First-principles data

Within HSE06, P4SeS (#2) is found to have a calculated min. direct gap of 1.156 eV.
Within PBEsol, NbTaGa2O8 (#65) is found to have a heat of formation of -2.42 eV per atom.
Within SCAN, RhRuHf2 (#225) (on the lattice of Ti2RuRh) is found to have a N(E) within ~0.2 eV of E_F of 0.587 states/eV per atom and an average Fermi velocity of 4.989 10⁵ m/s.
Al5CoLa (#123) (at 6 GPa) was studied in M11-L (remark: doubtful: the run may have ended in a false, metastable or unconverged electronic or spin state), where its N(E) within ~0.2 eV of E_F equals 0.252 states/eV per atom.
Within r2SCAN+D3(BJ), V2ZnO6 (#38) (at 2 GPa) is found to have an average volume per atom of 14.3 Å³/atom. In experiments on V2ZnO6 (C2) at ambient pressure, the volume is 11.07 Å³/atom (diffraction).
Within r2SCAN, K2CaCd2Te4 (C2/m) is found to have a min. optical phonon freq. at Γ (imag. as negative) of 41.38 cm-1, a mean high-frequency relative permittivity of 5.432 and an isotropically averaged refractive index n(λ → ∞) of 2.331.
Within optPBE-vdW, Co2NiAl2 (R3m) is found to have a heat of formation of -0.36 eV per atom.
SnIn2ZnAs4 (#121) was studied in vdW-DF3-opt1, where its average volume per atom equals 26.5 Å³/atom.
Zr5HfMg3N3 (#8) was studied in r2SCAN, where its average volume per atom equals 17.9 Å³/atom.
Within r2SCAN, Pt3Mg2As (#166) (on the lattice of Mg2Ni3As) is found to have a ⟨d_NN⟩ of 2.490 Å and a mean distance between the platinum site and the 12 closest atoms of 2.636 Å.
GaAl4As5 (#44) was studied in GFN1-xTB (tight binding), where its Voigt–Reuss–Hill shear modulus equals 28.22 GPa, its Hill Young's modulus E_H equals 73.91 GPa, its Poisson's ratio (Hill) equals 0.309, its Vickers hardness (empirical model) equals 4.262 GPa, its speed of sound (longitudinal, polycrystalline) equals 4.968 km/s and its polycrystalline transverse sound velocity equals 2.610 km/s.
GaLaSe2 (#4) (at 4 GPa) was studied in HSE06, where its calculated min. direct gap equals 1.231 eV.
Within HSE06+D3(BJ), TiZrHfSe4S2 (#8) (remark: doubtful: the cell and its end members may not have kept one structure) is found to have a ΔE_mix vs. Cm HfZrTiS6 and Cm HfZrTiSe6 of -3.701 meV atom⁻¹.
Within r2SCAN, InAl2P2Bi (#156) (on the lattice of InAl2P2Sb) is found to have a N(E) within ~0.2 eV of E_F of 0.182 states/eV per atom.
Within rev-vdW-DF2, Sr4SSe3 (#166) is found to have a calculated min. direct gap of 2.644 eV.
rhombohedral LaGaO3 (R-3c) (+1.2% biaxial strain in the (0001) plane) was studied in PBEsol, where its average volume per atom equals 11.9 Å³/atom. When unstrained LaGaO3 (R-3c) is measured, the volume is 11.91 Å³/atom (diffraction).
Within vdW-DF-cx, Cd4S3Se (Cm) is found to have a calculated E_gap of 0.87 eV.
Hf3Se4Te2 (#156) was studied in r2SCAN+D3(BJ), where its average volume per atom equals 27.0 Å³/atom.
Within LDA, Mg6HfO8 (Fm-3m) (remark: doubtful: it includes the strain energy of another functional's geometry) is found to have a heat of formation of -3.09 eV per atom.
Within PET-OMat-S (machine-learned potential), Pb3Ge3Si2 (#25) is found to have a heat of formation of 0.28 eV per atom.
Within MACE-MPA-0 (machine-learned potential), InCaSr2O (#123) is found to have a heat of formation of -1.38 eV per atom.
Ta4CO (#12) (on the lattice of Ta4CN) was studied in HSE06, where its calculated E_gap equals 0.00 eV.
BaCsBr3 (#167) (on the lattice of CsPbBr3) was studied in PBEsol, where its maximum zone-centre vibrational frequency of the computational cell equals 176.6 cm-1.
Within LDA, NbCaNO2 (#99) is found to have an elastic tensor component C13 of 98.56 GPa, an elastic tensor component C33 of 96.34 GPa, an elastic tensor component C44 of 47.05 GPa, a Poisson's ratio (Hill) of 0.306, a speed of sound (longitudinal, polycrystalline) of 6.291 km/s and a polycrystalline transverse sound velocity of 3.325 km/s.
Within HSE06, Hg4Zn2SeTe5 (Cm) is found to have a m_h* (harmonic average over directions) of 0.091 mₑ.
HfZr3CN3 (#99) was studied in AM05, where its N(E) within ~0.2 eV of E_F equals 0.315 states/eV per atom.
SbGa3Se4TeS (Cm) was studied in optB86b-vdW (remark: doubtful: it includes the strain energy of another functional's geometry), where its ΔE_mix vs. Cm SbGa3Se4Te2 and Cm SbGa3Se4S2 equals 19.46 meV atom⁻¹.
Pt2CsFr3H4 (#38) was studied in r2SCAN+SOC, where its calculated E_gap equals 1.27 eV.
Within PBEsol, GaIn2P2As (#119) (-1.5% biaxial strain in the (001) plane) (remark: without LO-TO splitting) is found to have an ω_max(Γ) of 336 cm-1.
Within PET-OMAD-S+D3(BJ) (machine-learned potential), Al4Sb3As (#4) is found to have a heat of formation of -0.03 eV per atom.
Within r2SCAN+SOC, Nb3Ta (Fm-3m) is found to have a calculated E_gap of 0.00 eV.
Within r2SCAN, TaSi2 (Cmcm) is found to have a density of 8.796 g/cc, a ⟨d_NN⟩ of 2.513 Å, a lattice parameter a of 3.537 Å, a b lattice parameter of 14.24 Å, a unit-cell edge length c of 3.556 Å and a mean distance between the tantalum site and the 10 closest atoms of 2.707 Å. In experiments on TaSi2 (C40, P6222), the density is 9140 kg/m³, or 9.14 g/cm³.